First-principles data

TaC, film with its surfaces parallel to the (112̄0) planes, about 11 Å thick, with Ge for the outermost C | DFT (PBEsol) | density of states within about 0.2 eV of the Fermi energy: 0.766 states/eV per atom
NaTl-type LiCd (Fd-3m), (111) surface, 3.8 Å film | BLYP (remark: doubtful) | density of states within about 0.2 eV of the Fermi energy: 0.302 states/eV per atom
InGa2AsSb2 (P3m1), neutral Sb vacancy (next to 4 Ga), 24-atom cell, from the pure elements | DFT-LDA (remark: doubtful: it includes the strain energy of another functional's geometry) | defect formation enthalpy ΔHf: 2.93 eV
GeCSi₆ (Cm) | MACE-MPA-0 (machine-learned potential) | V/N: 17.9 Å^3/atom
GaAl4As5 (Imm2), (100) surface, 6.0 Å film | HSE06@PBE | calculated bandgap: 0.82 eV
RuNiGeSi (P21) | PET-OMat-S (machine-learned potential) | lowest zone-center optical phonon frequency (negative if imaginary): 110.1 1/cm
CrSiTe₃ (R3̄) | HSEsol | net magnetization: 0.60 μB/atom; vs measured: saturation moment per atom = 0.572 μB (single crystal, 2 K, SQUID magnetometry)
GeAsSe (Pnna) | PET-OMAD-S+D3(BJ) (machine-learned potential) | formation energy: -0.11 eV/atom
tetragonal SrTiO3 (I4/mcm), Ni substituting for Ti, 1 in 8 | DFT (PBEsol) | a-axis lattice constant: 5.471 angstrom | unit cell dimension c: 7.772 angstrom | mean dopant-site bond length (CN = 6): 1.897 angstrom | relative change in volume per atom: -1.466 %
Mg2GeSiN4 (P21), C substituting for N (site 4 of 4), 1 in 16 | vdW-DF | total spin moment ms of the cell: 1 μB | highest spin magnetic moment among all atomic sites: 0.681 μB
Mg3ZnO4 (Cmmm), neutral Zn vacancy, 32-atom cell | r²SCAN+D3(BJ) | calculated maximum gap around the Fermi energy: 4.288 eV | calculated highest occupied to lowest unoccupied eigenvalue gap: 0.000 eV
(112̄0) SnGe₂SeTe₂ surface (P3m1), 6.4 Å film | DFT (PBE) | average nearest-neighbor distance ⟨dNN⟩: 2.673 angstrom
W₂S₅O (I4/mmm) | DFT (PBEsol) (remark: doubtful: the cell and its end members may not have kept one structure) | alloy formation enthalpy from the Pm3̄m parent compounds WO₃ and WS₃: 42.29 meV/atom
(101̄0) hexagonal Pd₂Ge surface, 17.3 Å film | DFT (PBEsol) | E_vac − EF: 4.78 eV
(112̄0) Al₃CuNi surface (P3̄m1), 4.1 Å film | DFT-LDA (remark: doubtful) | density of states within about 0.2 eV of the Fermi energy: 0.586 states/eV per atom
(112̄0) Li₅NCl₂ surface (R3̄m), 5.4 Å film | DFT (PBEsol) | ionization potential: 3.17 eV
PdPtSe₂S₂ (P1̄) | rev-vdW-DF2 | a-axis lattice constant: 5.600 angstrom | lattice constant b: 5.706 angstrom | unit cell dimension c: 7.944 angstrom
GaSe, Si substituting for Ga in a sheet, 1 in 18 | DFT-LDA (remark: doubtful) | total spin moment ms of the cell: 0.125 μB | highest spin magnetic moment among all atomic sites: 0.013 μB
Zn₂MgO₃, film with its surfaces parallel to the (010) planes, about 15 Å thick ({110} on the underlying cubic axes) | DFT (PBEsol) | EA: 4.66 eV
(010) ZrWSi₂ surface (Pmc2₁), 10.0 Å film | DFT (PBE) | E_vac − EF: 3.48 eV
ZrHfSrBaO₆ (F4̄3m) | DFT (PBE) (remark: doubtful: the cell and its end members may not have kept one structure) | alloy formation enthalpy from the Fm3̄m parent compounds BaSrHf₂O₆ and BaSrZr₂O₆: -0.208 meV/atom
BiSbTe3 (R-3m), sheet, 1 layer | DFT-LDA | calculated bandgap: 0.82 eV
Mg5ZnO6 (C2/m), Cu substituting for Mg (site 2 of 3), 10% Cu | r2SCAN meta-GGA | calculated maximum gap around the Fermi energy: 1.970 eV | calculated highest occupied to lowest unoccupied eigenvalue gap: 0.551 eV
(112̄0) ordered CdSe₀.₅Te₀.₅ surface (P3m1), 13.3 Å film | PET-OMat-S (machine-learned potential) | surface energy: 0.16 J/m²